Calculated properties

boron orthophosphate (P-43n)
functional: r²SCAN
optical dielectric constant calculated with r2SCAN: 2.19
experiment: BPO4 (tetragonal I-4): electronic permittivity 2.7 (single crystal, in the basal plane, 300 K, FTIR reflectivity)

cubic barium thorium oxide
functional: r²SCAN
optical dielectric constant calculated with r2SCAN: 3.97